Calculated properties

When a neutral Se antisite on the S site in SSe3Zr2 in Cm, no. 8 (calculated in a cell of 36 atoms) is calculated with PBE0@PBE, the calculated max. energy gap near E_F is 1.996 eV and the calculated electronic gap between occupied and empty levels is 1.996 eV. When a neutral missing Bi atom in scandium bismuth aluminum oxide ScBiAl2O6 in R3, no. 146 (calculated in a cell of 40 atoms) is calculated with HSEsol, the calculated max. energy gap near E_F is 3.588 eV, the calculated electronic gap between occupied and empty levels is 0.671 eV, the net magnetic moment of the simulation cell (spin only) is 2.998 μ_B and the max. atomic spin moment m_s is 0.222 μ_B. When a neutral missing Se atom (next to 1 Mg and 3 Zn) in magnesium zinc selenide MgZnSe2 in P3m1, no. 156 (calculated in a cell of 36 atoms) is calculated with LDA, the calculated max. energy gap near E_F is 1.195 eV and the calculated electronic gap between occupied and empty levels is 1.195 eV. We ran PBEsol on substitutional Mg on the Al site (site 1 of 3) in gallium aluminum arsenide GaAl5As6 in Pmm2, no. 25 (dopant: Mg, 20%) and found that its calculated max. energy gap near E_F is 0.949 eV and its calculated electronic gap between occupied and empty levels is 0.000 eV. We ran HSE06@PBE on a neutral N self-interstitial in indium gallium aluminum nitride InGa3Al2N6 in P3m1, no. 156 (calculated in a cell of 36 atoms) and found that its calculated max. energy gap near E_F is 1.180 eV, its calculated electronic gap between occupied and empty levels is 1.180 eV, its net magnetic moment of the simulation cell (spin only) is 1 μ_B and its max. atomic spin moment m_s is 0.223 μ_B. When As substituting for S in In2SeS in P-6m2 (1 in 8) is calculated with HSEsol (remark: doubtful: the moment doesn't fit the electron count, so bands are partly filled on this k-mesh), the calculated max. energy gap near E_F is 0.820 eV, the calculated electronic gap between occupied and empty levels is 0.000 eV, the net magnetic moment of the simulation cell (spin only) is 0.500 μ_B and the max. atomic spin moment m_s is 0.123 μ_B. We ran PBEsol on substitutional Sn on the Al site (site 3 of 4) in indium aluminum antimonide InAl4Sb5 in Cm, no. 8 (1 in every 12 substituted) (remark: doubtful) and found that its calculated max. energy gap near E_F is 0.332 eV. We ran r2SCAN on rock-salt lithium hydride and found that its calculated max. energy gap near E_F is 3.630 eV and its calculated electronic gap between occupied and empty levels is 3.630 eV. We ran PBEsol on a neutral missing Si atom in β-silicon nitride (calculated in a cell of 28 atoms) (remark: doubtful: the moment doesn't fit the electron count, so bands are partly filled on this k-mesh) and found that its calculated max. energy gap near E_F is 3.480 eV and its calculated electronic gap between occupied and empty levels is 0.000 eV. When undoped Si3N4 (amorphous) is measured, the band gap is 5.0 eV (stoichiometric). We ran LDA on substitutional Cl on the O site (site 6 of 6) in calcium zinc oxide CaZnO2 in P3m1, no. 156 (dopant: Cl, 4.17%) and found that its calculated max. energy gap near E_F is 1.601 eV and its calculated electronic gap between occupied and empty levels is 0.000 eV. When O substituting for N in BN in Cmc21 (under +1.6% of biaxial strain in the (11-20) plane, 1 in 16) is calculated with PBE, the calculated max. energy gap near E_F is 3.757 eV and the calculated electronic gap between occupied and empty levels is 0.591 eV. Experiment gives undoped BN (h-BN, P63/mmc) a band gap of 6.1 eV. When substitutional Sn on the Ga site (site 2 of 2) in gallium aluminum phosphide Ga3AlP4 in Pmm2, no. 25 (1 in every 12 substituted) is calculated with LDA, the calculated max. energy gap near E_F is 1.494 eV and the calculated electronic gap between occupied and empty levels is 0.000 eV. We ran HSE06@PBE on substitutional W on the Ta site in M'-yttrium tantalate in P2/c, no. 13 (1 in every 4 substituted) and found that its calculated max. energy gap near E_F is 3.497 eV, its calculated electronic gap between occupied and empty levels is 1.546 eV, its net magnetic moment of the simulation cell (spin only) is 1 μ_B and its max. atomic spin moment m_s is 0.661 μ_B. Experimentally, YTaO4 (P2/c) has an optical gap of 5.1 eV (at an unstated temperature, from absorption and luminescence, on a powder). When La3Al3N2O6 in Cm is calculated with LDA, the calculated max. energy gap near E_F is 2.367 eV and the calculated electronic gap between occupied and empty levels is 2.367 eV. We ran HSE06@PBE on a neutral Zr self-interstitial in hafnium zirconium oxide Hf3ZrO8 in Amm2, no. 38 (calculated in a cell of 24 atoms) and found that its calculated max. energy gap near E_F is 3.267 eV and its calculated electronic gap between occupied and empty levels is 1.508 eV. We ran PBE0@PBE on a neutral missing N atom in AlBN2 in P-4m2, no. 115 (calculated in a cell of 32 atoms) and found that its calculated max. energy gap near E_F is 2.067 eV, its calculated electronic gap between occupied and empty levels is 1.568 eV, its net magnetic moment of the simulation cell (spin only) is 0.999 μ_B and its max. atomic spin moment m_s is 0.057 μ_B. We ran PBE on a neutral missing Zn atom in magnesium cadmium zinc sulfide MgCd2ZnS4 in P3m1, no. 156 (calculated in a cell of 32 atoms) (remark: doubtful: the moment doesn't fit the electron count, so bands are partly filled on this k-mesh) and found that its calculated max. energy gap near E_F is 1.905 eV and its calculated electronic gap between occupied and empty levels is 0.000 eV. We ran PBE0@PBE on substitutional Rb on the K site in potassium magnesium hydride (KMgH3) in Pm-3m, no. 221 (1 in every 8 substituted) and found that its calculated max. energy gap near E_F is 4.196 eV and its calculated electronic gap between occupied and empty levels is 4.196 eV. We ran PBE on substitutional Si on the P site (next to 3 Ga and 1 In) in indium gallium phosphide In2GaP3 in P3m1, no. 156 (dopant: Si, 8.33%) and found that its calculated max. energy gap near E_F is 0.722 eV and its calculated electronic gap between occupied and empty levels is 0.000 eV. When a neutral Sn self-interstitial in cesium tin(IV) iodide double perovskite (calculated in a cell of 36 atoms) is calculated with HSE03 (remark: doubtful), the calculated max. energy gap near E_F is 0.806 eV. We ran HSE06 on Cd5S3SeTe in Cm, no. 8 and found that its calculated max. energy gap near E_F is 0.668 eV and its calculated electronic gap between occupied and empty levels is 0.668 eV. We ran AM05 on substitutional As on the Ge site (site 5 of 5) in GeSi in Cm, no. 8 (1 in every 15 substituted) and found that its calculated max. energy gap near E_F is 0.393 eV and its calculated electronic gap between occupied and empty levels is 0.000 eV. Measurements on Si0.5Ge0.5 (alloy, amorphous) find an optical gap of 1.45 eV (film, hydrogenated a-Si,Ge:H, about 50 at.% Ge, glow discharge, Tauc plot). When C6Si5Sn in P3m1, no. 156 is calculated with HSE06, the calculated max. energy gap near E_F is 1.541 eV and the calculated electronic gap between occupied and empty levels is 1.541 eV. We ran PBE0 on neutral O at an interstitial site in cadmium aluminum niobium sulfide Cd2AlNbS6 in R3, no. 146 (calculated in a cell of 30 atoms) and found that its calculated max. energy gap near E_F is 2.561 eV and its calculated electronic gap between occupied and empty levels is 2.561 eV. We ran TPSS on Zn substituting for Al (site 1 of 2) in InAl2P3 in P3m1 (1 in 8) and found that its calculated max. energy gap near E_F is 1.393 eV and its calculated electronic gap between occupied and empty levels is 0.000 eV. We ran r2SCAN+rVV10 on C2CoN2S2 in C2/m, no. 12 and found that its calculated max. energy gap near E_F is 0.389 eV and its calculated electronic gap between occupied and empty levels is 0.367 eV. Experiment gives it a band gap of 3.2 eV (powder, diffuse reflectance). We ran PBE+rVV10L on a neutral Se-on-W antisite (next to 6 S) in W2S3Se in P3m1 (24-atom cell) and found that its calculated max. energy gap near E_F is 0.415 eV and its calculated electronic gap between occupied and empty levels is 0.158 eV. We ran LDA on P substituting for Si in diamond cubic Si in Fd-3m (3.12% P) and found that its calculated max. energy gap near E_F is 0.477 eV and its calculated electronic gap between occupied and empty levels is 0.000 eV. In the lab, undoped Si (adamantine, Fd-3m) shows a band gap of 1.12 eV (300 K). When substitutional Ga on the Zn site (next to 1 Se and 3 Te) in CdSeTeZn in P1, no. 1 (1 in every 6 substituted) is calculated with r2SCAN, the calculated max. energy gap near E_F is 0.559 eV and the calculated electronic gap between occupied and empty levels is 0.000 eV. When the sodium lithium niobium oxide NaLiNb2O6 in R3, no. 146 is calculated with HSE06@PBE, the calculated max. energy gap near E_F is 6.036 eV and the calculated electronic gap between occupied and empty levels is 6.036 eV. When a neutral missing O atom (site 8 of 8) in magnesium zinc oxide MgZnO2 in Cm, no. 8 (calculated in a cell of 32 atoms) is calculated with HSE06@PBE, the calculated max. energy gap near E_F is 2.263 eV and the calculated electronic gap between occupied and empty levels is 2.263 eV. Experiment gives Mg0.5Zn0.5O (alloy) a band gap of 4.5 eV (film). We ran PBEsol on a neutral missing Ga atom (site 4 of 6) in AsGa3P2 in Cm, no. 8 (calculated in a cell of 36 atoms) and found that its calculated max. energy gap near E_F is 0.804 eV and its calculated electronic gap between occupied and empty levels is 0.000 eV.